1. cubic silver iodide (F$\bar{4}$3m): PBEsol (remark: without LO-TO splitting) highest zone-center phonon frequency 107 cm-1; vs measured: AgI (P63mc): highest zone-centre phonon = 112 cm⁻¹ (nanostructure, Raman scattering)
2. trigonal AlBPSb (P3m1): LDA mean electron effective mass 0.26 m_e
3. Li (Im-3m), at 1 GPa: r2SCAN density of states within about 0.2 eV of the Fermi level 0.429 states/eV per atom, mean Fermi velocity 9.267 10⁵ m/s, Drude plasma energy (mean over directions) 7.119 eV, resistivity times mean free path, ρλ (mean over directions) 9.239 10⁻¹⁶ Ω m²; vs measured: Li (Im-3m) at ambient pressure: plasma energy = 6.4 eV (Drude fit to optical data)
4. rhombohedral iridium trifluoride (R$\bar{3}$c): PBEsol bulk modulus 64 GPa
5. tetragonal TiTaNb$_2$ (P4mm), on the lattice of TiTaW2: r2SCAN density of states within about 0.2 eV of the Fermi level 1.399 states/eV per atom, mean Fermi velocity 4.335 10⁵ m/s
6. AuAg2In (P3m1): PBEsol formation energy -0.01 eV/atom
7. tetragonal SnSi$_2$ (I$\bar{4}$m2): PBEsol lowest optical phonon at the zone centre (negative if imaginary) 62.30 cm⁻¹, mean lattice thermal conductivity at 300 K 31.51 W/(m K), lattice thermal conductivity across the c axis at 300 K 38.51 W/(m K), mean lattice thermal conductivity at 300 K with a single isotope of each element 34.47 W/(m K)
8. hexagonal Li$_2$CuAs (P6$_3$/mmc): PBEsol (remark: without LO-TO splitting) highest zone-center phonon frequency 429 cm-1
9. cubic LaIr$_2$ (Fd$\bar{3}$m): PBEsol (remark: doubtful) density of states within about 0.2 eV of the Fermi level 0.536 states/eV per atom
10. tetragonal InAl$_2$P$_3$ (I$\bar{4}$m2): PET-OMAD-S (machine-learned potential) mean lattice thermal conductivity at 300 K 26.98 W/(m K), lattice thermal conductivity across the c axis at 300 K 31.27 W/(m K), mean lattice thermal conductivity at 300 K with a single isotope of each element 27.03 W/(m K)
11. tetragonal GaAlSb$_2$ (I$\bar{4}$2d): r2SCAN+rVV10 hole mass (harmonic mean over directions) 0.140 m_e
12. K2PdBr4 (P4/mmm), +3% uniaxial strain along [001]: r2SCAN mean electron effective mass 0.80 m_e
13. tetragonal Ta$_3$HfC$_4$ (I4/mmm): PBEsol elastic constant C33 715.9 GPa, elastic constant C44 183.8 GPa, Poisson's ratio (Hill average) 0.219, longitudinal speed of sound in a polycrystal 6.589 km/s, transverse speed of sound in a polycrystal 3.954 km/s, elastic Debye temperature 581.9 K
14. cubic barium fluoride, -1% biaxial strain in the (111) plane: LDA calculated smallest direct gap 6.674 eV; vs measured: unstrained BaF2 (Fm-3m): smallest direct gap = 11.0 eV (far-UV reflectance)
15. trigonal TiMoC (P3m1): PET-OMat-S (machine-learned potential) (remark: without LO-TO splitting) highest zone-center phonon frequency 680 cm-1
16. trigonal CsRb$_2$Cl$_3$ (P$\bar{3}$m1): PET-OMAD-S (machine-learned potential) shear modulus (Hill average) 10.37 GPa, Young's modulus (Hill average) 26.31 GPa, highest zone-centre vibration of the computed cell 125.9 cm⁻¹, energy of mixing from CsCl and RbCl in the Pm-3m structure 6.587 meV/atom, Poisson's ratio (Hill average) 0.268, longitudinal speed of sound in a polycrystal 2.986 km/s